Simulation summary

According to DFT-HSE06, LiAlSi2O6 (C222) has a theoretical min. direct gap of 7.195 eV. According to DFT-PBEsol, orthorhombic Cu2SiS3 (Imm2) (on the lattice of Cu2GeS3) (remark: doubtful: the gap is so narrow that the bands may be crossed or inverted) has a theoretical min. direct gap of 0.098 eV. Experiment gives unstrained Cu2SiS3 (Cc) a band gap of 2.56 eV (powder). At the SCAN level, Mg3Nb2O8 (C2/m) (-4.5% uniaxial strain along [001]) shows a theoretical min. direct gap of 4.932 eV. According to DFT (LDA), NaMgAsO4 (I-4) has a theoretical min. direct gap of 4.041 eV. At the DFT-HSE06 level, tetragonal AgRbC2 (P4/mmm) shows a theoretical min. direct gap of 3.876 eV. According to DFT-HSE06, SrCaSSe (R3m) has a theoretical min. direct gap of 3.892 eV. At the r2SCANh level, orthorhombic TlAgTe (Pnma) shows a theoretical min. direct gap of 1.404 eV. According to SG4, rhombohedral ordered In0.75Ga0.25S (R3m) (on the lattice of In3GaSe4) has a theoretical min. direct gap of 0.539 eV. At the DFT-HSE06 level, aluminium antimonide (AlSb) (+2.4% biaxial strain in the (110) plane, other dimensions held) shows a theoretical min. direct gap of 1.686 eV. In experiments on unstrained AlSb (F-43m), the smallest direct gap is 2.22 eV. According to MS1, rhombohedral WTl6O12 (R-3) has a theoretical min. direct gap of 0.373 eV. According to DFT-PBEsol, trigonal Be2CaP2 (P-3m1) has a theoretical min. direct gap of 1.349 eV. According to DFT (LDA), monoclinic CdGe2Br6 (C2/m) has a theoretical min. direct gap of 2.355 eV.